Within MACE-MPA-0 (machine-learned potential), Ta2CoGe2 (space group No. 12) is found to have an arithmetic mean of the Voigt and Reuss shear moduli of 62.79 GPa, a modulus of elasticity (Hill average) of 171.3 GPa, a polycrystalline Poisson's ratio ν (Hill average) of 0.364, a polycrystalline longitudinal sound velocity of 4.856 km/s, a polycrystalline transverse sound velocity of 2.246 km/s and an elastic-constant Debye temperature T_D of 304.7 K. C20H12N4NiS8 (space group No. 2) was studied in r²SCAN+D3(BJ), where its electronic DOS in a window of about ±0.4 eV centered on the Fermi energy equals 0.092 states/eV per atom, its spin polarization near the Fermi level equals -19.09 % and its largest on-site spin moment equals 0.293 Bohr magnetons. Within TPSSh, double perovskite TaAlSr2O6 (space group No. 225) (uniaxially strained by -2% along [110]) is found to have a strong-absorption onset (α = 10 μm⁻¹) of 5.324 eV, an optical reflectivity at a wavelength of 589 nm of 11.93 %, an optical constant n at 589 nm of 2.055, an optical extinction coefficient at a wavelength of 589 nm of 0.000, an optical constant n at 193 nm of 1.952 and an optical extinction coefficient at a wavelength of 193 nm of 1.434. Within DFT-r2SCAN, Cs2H2Te (space group No. 15) (under biaxial strain of +2% in the (010) plane) (remark: doubtful) is found to have a directional harmonic mean hole mass ⟨1/m_h*⟩⁻¹ of 2.078 m_0. lacunar spinel GaNb4S8 (at a pressure of 2 GPa) was studied in DFT-HSE06, where its theoretical electronic band gap equals 0.0 eV. Measurements on GaNb4S8 (cubic lacunar spinel, F-43m) at ambient pressure find a band gap of 0.13 eV (single crystal, 300 K, infrared reflectivity). Within rSCAN, CaB6 (space group No. 221) (lattice fixed to that of BaB6) is found to have a theoretical electronic band gap of 0.2 eV. In the lab, unstrained CaB6 (cubic hexaboride, Pm-3m) shows a band gap of 1.15 eV (single crystal, ARPES combined with RIXS and x-ray absorption). LaLiSe2 (space group No. 166) was studied in DFT-r2SCAN, where its m_e* equals 0.51 m_0. La2YMn4Sn4 (space group Immm) (at 2 GPa) was studied in DFT-r2SCAN (remark: not the ground state), where its cell parameter a equals 4.664 Å, its b lattice parameter equals 7.267 Å, its unit-cell edge length c equals 15.22 Å, its density equals 6.833 g/cc, its average nearest-neighbor distance equals 2.880 Å and its min. Y–1NN distance equals 3.169 Å.